Simulation summary

DFT-HSE06 predicts that Rb2VMnF6 (Fm-3m) has an average volume per atom of 15.1 Å³/atom.
r²SCAN+rVV10 predicts that Ca2RhNiZn (Imm2) has an average volume per atom of 19.2 Å³/atom.
PET-OMAD-S (machine-learned potential) predicts that MgMoCu2 (P4/mmm) has an average volume per atom of 13.8 Å³/atom.
WC gives Ca4CdCuO6 (C2/m) (remark: doubtful) an average volume per atom of 13.1 Å³/atom.
DFT-r2SCAN gives Ga2B2AsP3 (Pm) an average volume per atom of 16.2 Å³/atom.
vdW-DF-cx predicts that InGa3AlSb5 (R3m) has an average volume per atom of 30.2 Å³/atom.
PET-MAD-S 1.6+D3(BJ) (machine-learned potential) predicts that Ba2LaNbO6 (C2/m) (+2% uniaxial strain along [010]) has an average volume per atom of 16.1 Å³/atom. Measurements on unstrained Ba2LaNbO6 (C2/m) find a volume of 16.10 Å³/atom (diffraction).
PET-OMat-S (machine-learned potential) predicts that YRu2RhB2 (Cmmm) has an average volume per atom of 13.2 Å³/atom.
rVV10 gives Ti2S4Br3Cl (P1) an average volume per atom of 23.7 Å³/atom.
MACE-MPA-0 (machine-learned potential) gives RhIn2 (Cmc21) (+3% [001] uniaxial strain) an average volume per atom of 23.0 Å³/atom.
GFN1-xTB (tight binding) gives InGa4P5 (I-4) an average volume per atom of 23.0 Å³/atom.
DFT-PBEsol predicts that Rb2YScS4 (P-3m1) has an average volume per atom of 24.9 Å³/atom.
SevenNet-l3i5 (machine-learned potential) gives Ti3Fe2Zn (P4/mmm) an average volume per atom of 13.7 Å³/atom.
DFT-r2SCAN gives 15R-ZnS (+2.4% [11-20] uniaxial strain) an average volume per atom of 19.8 Å³/atom. When unstrained ZnS (15-layer polytype, R3m) is measured, the volume is 19.85 Å³/atom (diffraction).
r²SCAN+D3(BJ) predicts that Ti2PtS4Se2 (P3m1) has an average volume per atom of 20.1 Å³/atom.
r²SCAN+SOC gives TiNbAu (P4/nmm) (at 8 GPa) an average volume per atom of 16.4 Å³/atom.
HISS gives Co4Ni2Al3In3 (I4/mmm) (remark: doubtful) an average volume per atom of 14.5 Å³/atom.
DFT-PBEsol gives IrPtRh2 (P2/m) an average volume per atom of 14.0 Å³/atom.
DFT-HSE06 predicts that YScAg2 (P4/mmm) has an average volume per atom of 22.1 Å³/atom.
DFT-PBEsol gives wurtzite GaSb (P63mc) an average volume per atom of 28.5 Å³/atom.
DFT-r2SCAN predicts that Sn3GeO8 (P-4m2) has an average volume per atom of 12.8 Å³/atom.
DFT-PBEsol predicts that BaPtS (P63/mmc) has an average volume per atom of 22.9 Å³/atom.
DFT-r2SCAN predicts that NaCu2VSe4 (P-42m) has an average volume per atom of 27.5 Å³/atom.
r²SCAN+SOC predicts that HfZr2 (P6/mmm) has an average volume per atom of 22.6 Å³/atom.